- galena (lead sulfide), (0 0 1) face, 8.9 Å slab: PBE E$_{vac}$ − E$_{VBM}$ 4.36 eV; vs observed: PbS (Fm-3m): ionisation energy 5 eV (photoemission threshold)
- trigonal Hg$_{2}$SSe (11$\bar{2}$0) surface (space group P3m1), 4.3 Å slab: HSEsol E$_{vac}$ − E$_{VBM}$ 6.24 eV
- orthorhombic ZrSnS$_{4}$ (1 1 0) surface (space group Imma), 5.1 Å slab: PBEsol E$_{vac}$ − E$_{VBM}$ 5.98 eV
- monoclinic Al$_{3}$GaP$_{4}$ (0 1 0) surface (space group Cm), 7.7 Å slab: PBEsol E$_{vac}$ − E$_{VBM}$ 5.80 eV
- rhombohedral GaS (gallium(II) sulfide) (space group R$\bar{3}$m), sheet, 1-layer: PBE+D4 E$_{vac}$ − E$_{VBM}$ 6.24 eV; vs observed: GaS (P63/mmc): ionisation energy 6.5 eV
- rhombohedral InGaN$_{2}$ (11$\bar{2}$0) surface (space group R3m), 6.8 Å slab: PBE E$_{vac}$ − E$_{VBM}$ 5.35 eV
- orthorhombic In$_{5}$P$_{2}$As$_{2}$Sb (1 0 0) surface (space group Imm2), 4.4 Å slab: PBE+D3(BJ) E$_{vac}$ − E$_{VBM}$ 5.07 eV
- ferroelectric lithium niobate (11$\bar{2}$0) surface (space group R3c), 7.7 Å slab: PBEsol E$_{vac}$ − E$_{VBM}$ 7.20 eV
- rutile MgF2 (space group P42/mnm), (100) surface, 6.9 Å film: PBEsol E$_{vac}$ − E$_{VBM}$ 9.48 eV
- orthorhombic HfGeO$_{4}$ (hafnium germanate) (space group Cmmm), (1 0 0) face, 6.6 Å slab: HSE06@PBE E$_{vac}$ − E$_{VBM}$ 9.36 eV
- 4H-germanium (0001) surface (space group P6$_{3}$/mmc), hydrogen-terminated film, 20.0 Å thick: r2SCAN E$_{vac}$ − E$_{VBM}$ 4.45 eV
- h-magnesium oxide (10$\bar{1}$0) surface (space group P6$_{3}$/mmc), 15.2 Å slab: HSE06 E$_{vac}$ − E$_{VBM}$ 6.38 eV; vs observed: MgO (Fm-3m): ionisation energy 6.7 eV (MIES)
- tetragonal MgZnO$_{2}$ (1 1 0) surface (space group P4/mmm), 8.5 Å slab: PBEsol E$_{vac}$ − E$_{VBM}$ 4.56 eV
- MgGeN2 (space group R3m), (11-20) surface, 4.8 Å film: PBEsol E$_{vac}$ − E$_{VBM}$ 5.16 eV
- w-BN (space group P63mc), (10-10) surface, 13.2 Å film: HSE06 E$_{vac}$ − E$_{VBM}$ 7.30 eV
- rock-salt germanium telluride (1 0 0) surface, 6.0 Å slab: r2SCAN E$_{vac}$ − E$_{VBM}$ 3.99 eV
- CuPt-ordered InGaAs$_{2}$ (11$\bar{2}$0) surface, 6.3 Å slab: PBE E$_{vac}$ − E$_{VBM}$ 4.98 eV
- alpha-PbO2-type SnO2 (space group Pbcn), (100) surface, 9.5 Å film: PBE E$_{vac}$ − E$_{VBM}$ 7.74 eV; vs observed: SnO2 (rutile, P42/mnm): ionisation energy 8.5 eV
- AlP (aluminum phosphide), (110) film, ≈10 Å thick, P → N substitution at the outermost P sites: PBE E$_{vac}$ − E$_{VBM}$ 4.71 eV
- beta-silicon carbide (1 1 0) surface, hydrogen-terminated film, 13.9 Å thick: rSCAN E$_{vac}$ − E$_{VBM}$ 5.32 eV
- tetragonal Ga$_{3}$P$_{2}$As (1 0 0) surface (space group I$\bar{4}$m2), 3.9 Å slab: MS2 E$_{vac}$ − E$_{VBM}$ 5.47 eV
- marcasite-type iron diselenide (0 1 0) surface, 17.4 Å slab: PBE (remark: doubtful) E$_{vac}$ − E$_{VBM}$ 4.92 eV
- tetragonal ZrO$_{2}$ (zirconia) (space group P4$_{2}$/nmc), (1 0 0) face, 3.6 Å slab: PBEsol E$_{vac}$ − E$_{VBM}$ 6.16 eV
- Ge2BiSbTe5 (space group Cm), (010) surface, 12.3 Å film: PBEsol E$_{vac}$ − E$_{VBM}$ 4.62 eV
- cotunnite (lead chloride) (space group Pnma), (1 0 0) face, 15.1 Å slab: HSE06@PBE E$_{vac}$ − E$_{VBM}$ 6.43 eV
- rhombohedral Bi$_{2}$SSe$_{2}$ (space group R$\bar{3}$m), sheet, 2L: PBE+D3(BJ) E$_{vac}$ − E$_{VBM}$ 5.58 eV
- pyrite-type platinum diantimonide (0 0 1) surface, 13.1 Å slab: LDA E$_{vac}$ − E$_{VBM}$ 4.82 eV
- tetragonal Mg$_{3}$ZnO$_{4}$ (1 1 0) surface (space group P4/mmm), 4.3 Å slab: HSE06 E$_{vac}$ − E$_{VBM}$ 5.99 eV
- 2H-lead iodide, sheet, 3L: r2SCAN+rVV10 E$_{vac}$ − E$_{VBM}$ 6.54 eV
- BAs (space group P3m1), sheet, 3 layers: LDA E$_{vac}$ − E$_{VBM}$ 5.07 eV
- monoclinic Al$_{2}$GeSiO$_{7}$ (0 1 0) surface (space group Cm), 3.9 Å slab: PBE+D3(BJ) E$_{vac}$ − E$_{VBM}$ 5.69 eV
- orthorhombic SnSi$_{3}$ (0 1 0) surface (space group Fmm2), hydrogen-terminated film, 9.6 Å thick: optB88-vdW E$_{vac}$ − E$_{VBM}$ 4.71 eV